At the SG4 level, monoclinic Ag<sub>2</sub>CdGeSeTe<sub>3</sub> [Cm, no. 8] (+1% uniaxial strain along [100]) (remark: doubtful: the gap is so narrow that the bands may be crossed or inverted) shows a theoretical VBM–CBM gap of 0.03 eV.
At the SevenNet-0 (machine-learned potential) level, tetragonal Sr<sub>2</sub>AlO<sub>3</sub>H [I4mm, no. 107] (+3% biaxial strain in the (110) plane) shows an energy relative to the unstrained structure of 13.11 meV atom⁻¹ and an average in-plane stress (tensile positive) of 4.945 GPa.
According to PET-OMat-S (machine-learned potential), zinc-blende AlSb (+0.8% biaxial strain in the (110) plane) has a cell volume per atom of 30.6 A^3/atom. When unstrained AlSb (F-43m) is measured, the volume is 28.86 Å³/atom (diffraction).
At the SCAN level, hexagonal Y<sub>3</sub>CuIn<sub>2</sub>Al<sub>3</sub> [P-62m, no. 189] shows a heat of formation of -0.62 eV/atom.
At the optB88-vdW level, trigonal Cd<sub>5</sub>S<sub>4</sub>Te [P3m1, no. 156] (remark: doubtful: it includes the strain energy of another functional's geometry) shows a heat of formation of -0.64 eV/atom.
According to DFT-HSE06, Ba2Zn2SiIn [P-6m2] has a theoretical VBM–CBM gap of 0.00 eV.
At the DFT (LDA) level, orthorhombic Sn<sub>2</sub>Si<sub>2</sub>Ge<sub>3</sub>C [Cmm2, no. 35] shows a heat of formation of 0.34 eV/atom.
According to DFT-HSE06, NbAl5 [Cm] has a density of states within about 0.2 eV of the Fermi energy of 0.300 states/eV per atom.